Simulation summary

crystal & space group & system & method & result & experimental value \\
\hline
rubidium beryllium oxide (Rb2BeO2) & I4/mmm, tetragonal & - & PBEsol+D3(BJ) & cell volume per atom 19.7 Å³/atom & - \\
Be7CdS5Se3 & P3m1, trigonal & - & DFT-HSE06 & calculated band gap 2.80 eV & - \\
BaCdOSe & P63mc, hexagonal & - & DFT (LDA) & ΔEf -1.79 eV atom⁻¹ & - \\
In4AlPSb4 & R3m & - & r²SCAN+SOC & cell volume per atom 32.0 Å³/atom & - \\
titanium copper boride (TiCuB) & Cmcm, orthorhombic & - & DFT-r2SCAN & cell volume per atom 10.8 Å³/atom & - \\
TiTaAlC & P-6m2 & - & DFT-r2SCAN & volumetric mass density 7.941 g/cm3; mean nearest-neighbour distance 2.311 Å; lattice parameter a 3.056 Å; c-axis lattice parameter 13.85 Å; closest interatomic contact involving aluminum 2.855 Å & - \\
titanium aluminum carbide (Ti6Al2C) & Fm-3m, cubic & - & DFT-r2SCAN & volumetric mass density 4.212 g/cm3; mean nearest-neighbour distance 2.278 Å; lattice parameter a 8.227 Å; average distance from the C site to its 6 nearest neighbors 2.097 Å & - \\
β-silicon nitride & - & +2% [0001] uniaxial strain & DFT-r2SCAN & lowest zone-center optical phonon frequency (negative if imaginary) 181.0 cm-1; lattice thermal conductivity at room temperature, averaged over x, y and z 194.1 W/(m·K); phonon thermal conductivity κph in the plane normal to c at room temperature 133.4 W/(m·K); lattice thermal conductivity κL along c at room temperature 315.4 W/(m·K); isotopically pure lattice thermal conductivity κ_pure at room temperature, averaged over x, y and z 204.2 W/(m·K) & unstrained Si3N4 (P63/m): thermal conductivity = 30 W/(m K) (ceramic, hot-pressed, average of commercial grades), thermal conductivity = 69 W/(m K) (in the basal plane, 300 K); unstrained Si3N4 (β, P63/m): thermal conductivity = 180 W/(m K) (single crystal, along c, single grain within a sintered ceramic, thermoreflectance microscopy) \\